Within PET-OMat-S (machine-learned potential), a cadmium substitutional on indium in Zr4InN2 (space group Cmcm) (sublattice concentration 1/4) is found to have a substitution energy of 0.33 eV.

Within HSE06, a neutral boron vacancy defect in TlCoB2O6 (space group R-3) (supercell size: 30 atoms, reference: pure elements) (remark: doubtful: it includes the strain energy of another functional's geometry) is found to have a formation energy of 10.15 eV.

A neutral silicon vacancy defect (site 4 of 4) in Zr3NbSi4C8 (space group Pm) (supercell size: 32 atoms, reference: pure elements) was studied in r²SCAN, where its formation energy equals 3.87 eV.

Within MACE-MPA-0 (machine-learned potential), Ta substituting for Y in ThSi2-type YSi2 (space group I41/amd) (1 in 10) is found to have a substitution energy of 2.96 eV.

Within r²SCAN+rVV10, a tin substitutional on cobalt in C15 NbCo2 (space group Fd-3m) (sublattice concentration 1/16) is found to have a substitution energy of 0.27 eV.

Pb substituting for Ga in Ti4Ru5Ga (space group P4/mmm) (1 in 4) was studied in HISS, where its density of states within about 0.4 eV of the Fermi level equals 0.142 states/eV per atom.

Zr4NiZn3 (space group P4/mmm) was studied in SevenNet-0 (machine-learned potential), where its lowest optical phonon at the zone centre (negative if imaginary) equals 53.23 cm⁻¹.

Hf6CuGa2 (space group P-62m) was studied in HSE06, where its density of states within about 0.4 eV of the Fermi level equals 0.608 states/eV per atom.

A neutral yttrium-on-gallium antisite defect (5-fold site) in YPtGa4 (space group P2_1/m) (calculated in a cell of 24 atoms) was studied in PBEsol, where its density of states within about 0.4 eV of the Fermi level equals 0.317 states/eV per atom.

Nb substituting for Sn in L12 Ni3Sn (space group Pm-3m) (1 in 8) was studied in r²SCAN+SOC, where its substitution energy equals -0.71 eV.

BaCu2P4 (space group I4/mmm) was studied in r²SCAN, where its lattice constant a equals 6.616 Å, its lattice constant c equals 6.054 Å, its density equals 4.866 g/cm³, its mean distance to the nearest neighbour equals 2.420 Å and its mean distance from Cu to its 4 nearest neighbours equals 2.299 Å.

Within mBEEF, Co substituting for Cu in CuC2N3 (space group Cmcm) (1 in 8) is found to have a net spin moment of the cell of 2 μB and a largest spin moment on one atom of 1.918 μB.

Within AM05, BaSrMn2F12 (space group R-3m) is found to have a net magnetic moment of 0.38 μB/atom.

BaCaIrZn6 (space group P3m1) was studied in r²SCAN, where its formation energy equals -0.21 eV/atom.

Within r²SCAN+rVV10, Ba3Mn3Zn3Se8S (space group P1) (intermediate pair configuration) (remark: not the ground state) is found to have a net spin moment of the cell of 30 μB and a largest spin moment on one atom of 4.611 μB.

A neutral cobalt-on-osmium antisite defect in Sr2CoOsO6 (space group I4/m) (calculated in a cell of 40 atoms) was studied in PBEsol (remark: doubtful), where its density of states within about 0.4 eV of the Fermi level equals 0.679 states/eV per atom, its spin polarisation near the Fermi level equals -52.39 %, its net spin moment of the cell equals 9.046 μB and its largest spin moment on one atom equals 2.484 μB.

Within PBEsol, a (1 0 0) slab of NaHgPS4 (space group I-4) (t_film = 6.3 Å) is found to have a calculated smallest direct gap of 2.337 eV.

Within HSE06, a (0 1 0) slab of V3C (space group Pnma) (t_film = 16.4 Å) is found to have a work function of 3.96 eV.

Mg2Cd4HgSe7 (space group R3m) was studied in LDA, where its calculated widest gap near the Fermi level equals 0.202 eV and its calculated gap between filled and empty levels equals 0.202 eV.

ZrS2 (space group C2/m) was studied in HSE06, where its calculated widest gap near the Fermi level equals 1.789 eV and its calculated gap between filled and empty levels equals 1.789 eV. When ZrS2 (phase not stated) is measured, the band gap is 1.68 eV (indirect).

A sheet of 2H-WS2 (space group P63/mmc) (3 layers) was studied in r²SCAN+D3(BJ), where its electron affinity equals 3.97 eV. In experiments on WS2 (R3m), the electron affinity is 3.62 eV (film, 1 layer, inverse photoemission with UPS).

Ta3NbV (space group C2/m) was studied in r²SCAN, where its shortest distance between two atoms equals 2.634 Å.

Zn4SeSTe2 (space group I-4) was studied in PET-MAD-S 1.6+D3(BJ) (machine-learned potential), where its bulk modulus equals 58 GPa.

Within r²SCAN, the (001) surface of BiGaO3 (space group Pnma) (10.8 Å film) (remark: doubtful: the cells may differ in a second way, such as a distortion that only some of them made, so their differences needn't come from the stated change) is found to have a surface energy of 0.53 J/m2.

Within PBEsol, CsScHgF6 (space group P312) is found to have a formation energy of -2.87 eV/atom.

A (10-10) slab of NiSn3 (space group P6_3/m) (t_film = 12.2 Å) was studied in HSE03, where its density of states within about 0.2 eV of the Fermi level equals 0.357 states/eV per atom.

Within PBEsol, Ni8Au3 (space group C2/m) is found to have a net magnetic moment of 0.38 μB/atom.

The (11-20) surface of BaAg2 (space group P6/mmm) (12.0 Å film) was studied in optB88-vdW, where its work function equals 3.23 eV.

Within r²SCAN, Li2TlI3 (space group P-4m2) is found to have a bulk modulus of 17 GPa.

Within PET-OMat-S (machine-learned potential), a tin substitutional on arsenic (4-fold site) in Ba3PAs (space group Cmmm) (sublattice concentration 1/6) is found to have a substitution energy of 1.42 eV.

A neutral nickel vacancy defect (11-fold site) in Sc2Ni3Sn2 (space group R3m) (supercell size: 28 atoms, reference: pure elements) was studied in GAM (remark: doubtful: it includes the strain energy of another functional's geometry), where its formation energy equals 1.29 eV.

Within HSE06, a copper substitutional on iron in W2FeB2 (space group P4/mbm) (sublattice concentration 1/6) is found to have a substitution energy of 0.82 eV.